formula & symmetry & case & theory & calculated E_gap [eV] & experiment \\
\hline
Ir5Ru & P4/mmm & - & TASK & 0.00 & - \\
BaMgBiF & P4/nmm & - & r²SCAN & 1.38 & band gap = 0.9 eV (LaOAgS-type (1111) tetragonal, powder, diffuse reflectance) \\
MgAg2SnS4 & P-42m & (001) biaxial strain, ε = -3% & HSE & 1.71 & - \\
Ca6AlGa3As8 & P1 & - & r²SCAN & 1.09 & - \\
Nb3Fe3Ni3InGa2 & Imm2 & - & r²SCAN & 0.00 & - \\
Y2HfN2 & C2/m & - & HSEsol & 0.00 & - \\
Ba2CdB2O6 & C2/m & - & r2SCAN+rVV10 & 4.00 & - \\
ScMnNi2 & P4/mmm & - & optPBE-vdW & 0.00 & - \\